Computed values

r²SCAN+rVV10 predicts that Pb5Bi21MnThTe20Se4S4 (space group Cm, No. 8) has a volume of 33 Å³/atom.

HSE06 predicts that delafossite CuAlO2 (space group R-3m, No. 166) has a volume of 10 Å³/atom. When it is measured, the volume is 10.04 Å³/atom (diffraction).

r2SCAN gives AgSO4 (space group C2/c, No. 15) a volume of 14 Å³/atom.

r2SCAN predicts that NbGaSi (space group Cmcm) has a volume of 15 Å³/atom.

r2SCAN predicts that LiNbTeO6 (space group R3, No. 146) has a volume of 11 Å³/atom.

r2SCAN predicts that HfGe7O16 (space group Fmmm, No. 69) has a volume of 10 Å³/atom.

r²SCAN+U+rVV10 gives Fe4B6O13 (space group I-42m) a volume of 9 Å³/atom.

r2SCAN gives BaPbO2 (space group C2/c) a volume of 20 Å³/atom.

r2SCAN gives Gd2GaHf3N3 (space group C2/m, No. 12) a volume of 16 Å³/atom.

r²SCAN+rVV10 predicts that KThPa2O3N3 (space group C2/m, No. 12) has a volume of 17 Å³/atom.

r²SCAN+U predicts that SmNiO3 (space group Pnma, No. 62) has a volume of 11 Å³/atom. When it is measured, the volume is 10.96 Å³/atom (diffraction).

r2SCAN gives NaTi2O3 (space group P-3m1, No. 164) a volume of 10 Å³/atom.